{"compound": "Nb2VSe4", "space_group": "C2/m", "method": "MACE-MPA-0 (machine-learned potential)", "remark": "not the ground state", "atomic volume [Å^3/atom]": 20}
{"compound": "B2NP", "space_group": "#115", "system": "C on the N site, 1 in every 16 substituted", "method": "DFT-HSE06", "computed largest energy gap near the Fermi level [eV]": 1.838, "computed highest occupied to lowest unoccupied eigenvalue gap [eV]": 0.000}
{"compound": "(010) Mo2Ta2W surface", "space_group": "#42", "system": "t_film = 9.1 Å", "method": "MS0", "mean density of states in a window of roughly ±0.2 eV centred on EF [states/eV per atom]": 0.731}
{"compound": "CrGe2LiO6", "space_group": "#15", "method": "PBEsol+DMFT", "max. long-lived d moment (PM state) [μ_B]": 2.925, "instantaneous d-shell moment (maximum over sites) [μ_B]": 3.059}
{"compound": "Ga2S5Te", "space_group": "#1", "method": "DFT-PBEsol", "me* [m₀]": 0.60}
{"compound": "Ge2Nb5Sb", "space_group": "#69", "system": "Cd on the Sb site, 1 in every 4 substituted", "method": "r2SCAN+SOC", "mean density of states in a window of roughly ±0.4 eV centred on EF [states/eV per atom]": 0.463}
{"compound": "GaIn3Se4", "space_group": "#6", "system": "atomically thin sheet, 1L", "method": "r2SCAN+D3(BJ)", "mean nearest-neighbor separation [Å]": 2.571, "vertical height h between the lowest and highest atoms [Å]": 5.322, "unit-cell parameter a [Å]": 3.944, "unit-cell parameter b [Å]": 6.846}
{"compound": "As6Pt4Sr", "space_group": "#15", "method": "DFT-r2SCAN", "unit-cell parameter a [Å]": 8.640, "unit-cell parameter b [Å]": 8.371, "lattice constant c [Å]": 12.04, "measured": "a = 8.582 Å (X-ray diffraction, on the paper's own axes)"}
{"compound": "Se4Zr5", "space_group": "#87", "method": "DFT-PBEsol", "atomic volume [Å^3/atom]": 21}
{"compound": "AgBiZn", "space_group": "#12", "system": "Sb on the Zn site, 1 in every 8 substituted", "method": "DFT-PBEsol", "energy of substitution [eV]": 0.6}
{"compound": "UNCl", "space_group": "P4/nmm", "method": "DFT-PBEsol", "remark": "doubtful", "mean density of states in a window of roughly ±0.4 eV centred on EF [states/eV per atom]": 1.631, "spin polarization ratio near the Fermi energy [%]": 94.29}
{"compound": "indium monosulfide", "space_group": "#166", "method": "HSE06+D3", "me* [m₀]": 0.20, "measured": "InS (orthorhombic, Pnnm): electron mass = 0.4 m_e"}
{"compound": "Ba2GaPdRh", "space_group": "#129", "system": "Rb on the Ba site (10-fold site), 25% Rb substitution", "method": "vdW-DF-cx", "mean density of states in a window of roughly ±0.4 eV centred on EF [states/eV per atom]": 0.460}
{"compound": "Zr2NbBi", "space_group": "P4/mmm", "method": "MACE-MPA-0 (machine-learned potential)", "atomic volume [Å^3/atom]": 22}
{"compound": "(100) iron monoboride surface", "space_group": "#63", "system": "t_film = 4.2 Å", "method": "DFT-HSE06", "net magnetization [Bohr magnetons per atom]": 1.3}
{"compound": "CuGa2V", "space_group": "#123", "method": "DFT (LDA)", "mean density of states in a window of roughly ±0.4 eV centred on EF [states/eV per atom]": 0.457}
{"compound": "(100) CuMg4Pt surface", "space_group": "#97", "system": "t_film = 9.6 Å", "method": "HSE12s", "remark": "doubtful: it includes the strain energy of another functional's geometry", "γ_surf [J/m²]": 1.1}
{"compound": "(11-20) CoF6Os surface", "space_group": "#148", "system": "t_film = 5.2 Å", "method": "r2SCAN+rVV10", "electron affinity (EA) [eV]": 6.0}
{"compound": "Al3As8In5", "space_group": "#6", "system": "neutral In-on-As antisite (site 3 of 8), 32-atom cell, chemical potentials of the pure elements", "method": "DFT (LDA)", "remark": "doubtful: it includes the strain energy of another functional's geometry", "ΔEf [eV]": 2.2}
{"compound": "HfRuTi", "space_group": "#63", "method": "DFT-r2SCAN", "atomic volume [Å^3/atom]": 17}
{"compound": "(11-20) Br6GeRbSc surface", "space_group": "#149", "system": "t_film = 10.5 Å", "method": "sX-LDA", "valence band maximum below the vacuum level [eV]": 6.9}
{"compound": "GeS3Se3Sn2", "space_group": "#156", "system": "Cl on the Se site (site 2 of 3), 1 in every 12 substituted", "method": "r2SCAN+rVV10", "remark": "doubtful: it includes the strain energy of another functional's geometry", "energy of substitution [eV]": -1.1}
{"compound": "AlAuHfNi", "space_group": "#164", "system": "neutral Au vacancy, 32-atom cell, chemical potentials of the pure elements", "method": "optB88-vdW", "remark": "doubtful: it includes the strain energy of another functional's geometry", "ΔEf [eV]": 1.5}
{"compound": "Ag4AlGa3Se8", "space_group": "P1", "method": "DFT-HSE06", "computed electronic band gap [eV]": 1.7}
{"compound": "AgAlSiS4", "space_group": "I-4", "system": "Sn substituting for Al, 1 in 5", "method": "HLE16", "computed largest energy gap near the Fermi level [eV]": 2.048, "computed highest occupied to lowest unoccupied eigenvalue gap [eV]": 0.399}
{"compound": "Cd2Hg4SSe5", "space_group": "#1", "method": "Stillinger-Weber (force field)", "transverse acoustic velocity vT in polycrystalline form [km/s]": 1.789, "Debye temperature (elastic) [K]": 197.4}
{"compound": "Ge2Si5C5Sn2", "space_group": "R3m", "system": "neutral Cu interstitial, 42-atom cell, from the pure elements", "method": "DFT-r2SCAN", "ΔEf [eV]": 1.9}
{"compound": "Mn3O6W", "space_group": "#146", "system": "neutral O vacancy (site 2 of 2), 40-atom simulation cell", "method": "DFT-HSE06", "computed largest energy gap near the Fermi level [eV]": 1.516, "computed highest occupied to lowest unoccupied eigenvalue gap [eV]": 1.516, "total magnetization of the cell [μ_B]": 20, "maximum atom-resolved spin moment [μ_B]": 4.400}
{"compound": "Mg2AgGaSe4", "space_group": "I-42m", "system": "(100) surface, 11.9 Å film", "method": "mBEEF", "valence band maximum below the vacuum level [eV]": 6.3}
{"compound": "(11-20) Cd2PbSTe2 surface", "space_group": "#156", "system": "t_film = 11.7 Å", "method": "DFT-r2SCAN", "valence band maximum below the vacuum level [eV]": 5.3}
{"compound": "Sc6Al2N", "space_group": "Fm-3m", "system": "Ga substituting for Al, 1 in 8", "method": "DFT-HSE06", "remark": "doubtful: it includes the strain energy of another functional's geometry", "energy of substitution [eV]": -0.3}
{"compound": "GaN4Sc2Y", "space_group": "#6", "system": "neutral N vacancy (next to 1 Ga, 1 Sc and 2 Y), 32-atom simulation cell", "method": "rev-vdW-DF2", "total magnetization of the cell [μ_B]": 0.998, "maximum atom-resolved spin moment [μ_B]": 0.159}